Simulation summary

| formula | symmetry | case | theory | atomic volume [Å3/atom] | measured |
|---|---|---|---|---|---|
| Hg₃Te₂I₂ | I2₁3 | - | vdW-DF-cx | 33.4 | Hg3Te2I2 (C2/c): volume = 34.77 Å³/atom (diffraction) |
| Ni₂B | I4/mcm | - | r²SCAN | 8.5 | volume = 8.82 Å³/atom (diffraction) |
| WPbO₃ | Pm-3m | - | PET-OMAD-S (machine-learned potential) | 12.7 | - |
| 3R-MoSe₂ | - | -0.75% [11-20] uniaxial strain | r2SCAN+D3(BJ) | 20.4 | - |
| GaIn₅S₈ | I-4 | - | r2SCAN+D3(BJ)-ATM | 23.0 | - |
| Sn₂SSe₂Te | P3m1 | - | SCAN+rVV10 | 27.0 | - |
| KAg2PS4 | I-42m | - | WC | 22.0 | volume = 22.56 Å³/atom (diffraction) |
| PbSn₇ | P-43m | - | revTPSS | 36.1 | - |
| Mg₄Sb₅As₃ | P1 | - | PET-OMat-S (machine-learned potential) | 33.0 | - |
| La3Zn2 | I4/mmm | - | HISS | 29.9 | - |
| AgLi₃Ru₂Sc₆ | I4mm | - | PBEsol | 18.8 | - |
| PdAu4Sn | C2/m | - | PBEsol | 17.4 | - |